When a neutral O vacancy defect (site 1 of 3) in indium aluminum oxide (InAlO₃) (C2/m, no. 12) (30-atom cell) is calculated with DFT (PBE), the calculated largest Eg near the Fermi energy is 2.291 eV and the calculated occupied-unoccupied gap is 2.291 eV.
When an atomically thin sheet of Mo₃Te₄Se₂ is calculated with PET-OMAD-S (machine-learned potential), the heat of formation is -0.38 eV per atom.
When the (100) surface of GaIn2PAs2 (I-4m2) (4.2 Å film) is calculated with DFT (PBE), the E_surf is 0.41 J m-2.
When Fe2AlO4 spinel (Fd-3m) is calculated with DFT (PBEsol), the average volume per atom is 10.0 A^3/atom.
We ran rev-vdW-DF2 on an atomically thin sheet of alpha-germanium monoselenide (Pnma, no. 62) (1 layer) and found that its heat of formation is -0.12 eV per atom.
We ran DFT-LDA on the (110) surface of TaNbC2 (P4/mmm) (4.4 Å film) and found that its E_surf is 2.09 J m-2.
We ran DFT (PBE) on molybdenum chromium oxide (MoCr₃O₈) (Pm, no. 6) and found that its a-axis lattice constant is 4.854 Å, its b is 2.921 Å, its lattice parameter c is 9.467 Å and its β (conventional cell) is 90.97 degrees.
We ran PET-MAD-S 1.6 (machine-learned potential) on ferroelectric LiNbO3 (R3c) and found that its average volume per atom is 10.5 A^3/atom. In the lab, LiNbO3 (R3c) shows a volume of 10.61 Å³/atom (293 K, diffraction).
We ran DFT (PBEsol) on a substitutional Al impurity at the Zn site in wolframite-type zinc tungsten oxide (1 in 4) and found that its calculated largest Eg near the Fermi energy is 2.928 eV and its calculated occupied-unoccupied gap is 0.000 eV.
When a neutral Si vacancy (site 7 of 8) in SnSi4 (Cm) (30-atom cell) is calculated with DFT-LDA, the calculated occupied-unoccupied gap is 0.000 eV.
We ran PBE0@PBE on the (010) surface of MgCdZn2Te4 (Cm) (4.4 Å film) and found that its valence band maximum below the vacuum level is 6.35 eV.
We ran DFT (PBE) on a (001)-oriented surface of titanium antimonide (Ti₂Sb) (I4/mmm, no. 139) (7.4 Å film) and found that its E_vac − EF is 3.56 eV.
We ran HSE06@PBE on a neutral O vacancy defect (next to 2 Cd and 4 Mg) in magnesium cadmium zinc oxide (Mg₆CdZnO₈) (P4/mmm, no. 123) (32-atom cell) and found that its calculated largest Eg near the Fermi energy is 3.018 eV and its calculated occupied-unoccupied gap is 3.018 eV.
We ran r2SCAN meta-GGA on the (100) surface of PtNiSi2 (Pmn21) (10.6 Å film) and found that its E_vac − EF is 4.96 eV.
When stannic oxide(0001) (P3₂21, no. 154) (14.6 Å film) is calculated with DFT (PBEsol), the electron affinity (EA) is 5.81 eV. Measurements on SnO2 (P42/mnm) find an electron affinity of 4.5 eV.
When the (10-10) surface of HfCr2 (P63/mmc) (13.0 Å film) is calculated with DFT (PBEsol), the E_surf is 2.92 J m-2.
We ran HSE06 hybrid DFT on Ni4TiSiO8 (F-43m) and found that its calculated energy band gap is 4.20 eV.
We ran MACE-MPA-0 (machine-learned potential) on CoNi₂Cu₂ intermetallic (I4/mmm, no. 139) and found that its lowest zone-centre optic mode frequency (negative when imaginary) is 113.3 cm^-1.
When a (100)-oriented surface of yttrium manganese arsenide (YMnAs₂) (P4/nmm, no. 129) (3.9 Å film) is calculated with MACE-MPA-0 (machine-learned potential), the E_surf is 1.01 J m-2.
We ran DFT (PBEsol) on a (112̄0)-oriented surface of CoCu intermetallic (P6̄m2, no. 187) (7.5 Å film) and found that its calculated energy band gap is 0.00 eV.
We ran DFT (PBEsol) on RuPt₃ intermetallic (Imm2, no. 44) and found that its calculated density is 19.45 g/cc, its average distance from each atom to its closest neighbor is 2.716 Å, its a-axis lattice constant is 2.726 Å, its b is 9.063 Å, its lattice parameter c is 4.743 Å and its average distance between Ru and its 12 nearest neighbours is 2.740 Å.
We ran DFT (PBE) on indium monochloride(001) (Cmcm, no. 63) (13.4 Å film) and found that its electron affinity (EA) is 3.25 eV.
When a (112̄0)-oriented surface of magnesium zinc selenide (MgZnSe₂) (P3m1, no. 156) (6.2 Å film) is calculated with DFT (PBE), the valence band maximum below the vacuum level is 5.97 eV.
When sodium lithium niobium oxide (Na₃LiNb₄O₁₂) (R3, no. 146) is calculated with SevenNet-l3i5 (machine-learned potential), the heat of formation is -2.43 eV per atom.
When the (110) surface of AlSb (F-43m) (8.7 Å film) is calculated with DFT (PBE), the valence band maximum below the vacuum level is 4.87 eV. As measured, it has an ionisation energy of 5.22 eV ((110) face).
When Y₂Sc₃Al₂InN₈ (Pmm2, no. 25) is calculated with DFT (PBE), the average volume per atom is 11.9 A^3/atom.
When a (112̄0)-oriented surface of GaAlBi₂ intermetallic (P3m1, no. 156) (4.5 Å film) is calculated with PBE+D3, the calculated lowest direct band-gap energy E_dir is 1.181 eV.
We ran HSE06 hybrid DFT on layered lithium cobaltate and found that its calculated energy band gap is 4.26 eV.
When an atomically thin sheet of Hf₃ZrS₄Se₄ (P3m1, no. 156) (1 layer) is calculated with PBE0@PBE, the calculated lowest direct band-gap energy E_dir is 2.211 eV.
When the (11-20) surface of InGa2Al2P5 (R3m) (7.8 Å film) is calculated with vdW-DF2, the electron affinity (EA) is 4.12 eV.
We ran DFT (PBE) on the (110) surface of chalcopyrite ZnSiP2 (I-42d) (3.8 Å film) and found that its calculated lowest direct band-gap energy E_dir is 1.517 eV. Experimentally, bulk ZnSiP2 (I-42d) has a smallest direct gap of 2.96 eV (300 K, electroreflectance).
When the (110) surface of CoAuCuIn (F-43m) (6.4 Å film) is calculated with DFT-LDA (remark: doubtful), the net magnetic moment μ is 0.21 μ_B/atom.